Calculated properties

| Formula | Space group | Case | Method | Remark | Mean atomic volume [Å3/atom] | lab value |
|---|---|---|---|---|---|---|
| InGaSe2 | P63mc | - | optB88-vdW | - | 28 | - |
| monoclinic PdP$_2$ | C2/c, No. 15 | - | LDA | - | 16 | - |
| trigonal Si$_3$Ge$_2$Sn | P3m1, No. 156 | uniaxial strain ε = +0.75% along [1$\bar{1}$00] | PBE | - | 24 | - |
| In4AsSb3 | P-43m | - | PBEsol | - | 33 | - |
| α-Zr | P63/mmc | - | r²SCAN | - | 23 | volume = 23.28 Å³/atom (diffraction) |
| WAl5 | P6322 | - | MACE-MPA-0 (machine-learned potential) | - | 15 | - |
| rhombohedral Cs$_2$FBr | R$\bar{3}$m, No. 166 | - | PET-MAD-S 1.6+D3(BJ) (machine-learned potential) | - | 35 | - |
| TaP | P63/mmc | at 5 GPa | MACE-MPA-0 (machine-learned potential) | - | 15 | - |
| trigonal In$_4$Se$_3$S | P3m1, No. 156 | P3m1 ordered phase, 0% dissimilar pairs | PBE+D3(BJ) | - | 28 | - |
| hexagonal Co$_4$GeSi | P$\bar{6}$m2, No. 187 | - | PBEsol | - | 11 | - |
| ZrTiN2 | C2 | - | PBEsol | - | 11 | - |
| monoclinic NaTlSb$_2$Se$_4$ | C2/m, No. 12 | uniaxial strain ε = +1% along [001] | PBEsol | - | 27 | - |
| rutile TiO$_2$ | - | under biaxial strain of +3% in the (100) plane | PET-MAD-S 1.6 (machine-learned potential) | - | 11 | unstrained TiO2 (P42/mnm): volume = 10.41 Å³/atom (diffraction) |
| tetragonal VNbMo$_2$O$_{10}$ | P4mm, No. 99 | - | PBE | - | 15 | - |
| cubic Ag | Im$\bar{3}$m, No. 229 | - | MACE-MPA-0 (machine-learned potential) | - | 18 | Ag (Fm-3m): volume = 17.06 Å³/atom (diffraction) |
| tetragonal Fe$_2$CoNi | P4mm, No. 99 | uniaxial strain ε = +0.75% along [100] | EAM (force field) | - | 11 | - |
| Al3B3N4Sb2 | Cm | - | vdW-DF-C09 | - | 14 | - |
| tetragonal LaMnFeGe$_2$ | I$\bar{4}$m2, No. 119 | uniaxial strain ε = +1.5% along [110] | PBE | doubtful | 18 | - |
| HfZrN2 | P4/nmm | -3.6% biaxial strain in the (110) plane | PBEsol | - | 11 | - |
| hexagonal Pd$_8$In$_3$Sn | P$\bar{6}$m2, No. 187 | P = 4 GPa | CHGNet 0.3.0 (machine-learned potential) | - | 17 | - |
| CuZr | Cm | +2.4% biaxial strain in the (100) plane | EAM (force field) | doubtful: it relaxed to a cell whose proportions differ from the given one's by over 8% | 19 | - |
| monoclinic In$_4$S$_5$Se | C2, No. 5 | uniaxial strain ε = +1% along [100] | PET-OMAD-S (machine-learned potential) | - | 23 | - |
| orthorhombic Cs$_2$MnTe$_2$ | Ibam, No. 72 | - | r²SCAN | - | 45 | volume = 43.20 Å³/atom (diffraction) |
| cubic RbS$_4$I | F$\bar{4}$3m, No. 216 | - | RPBE | - | 44 | - |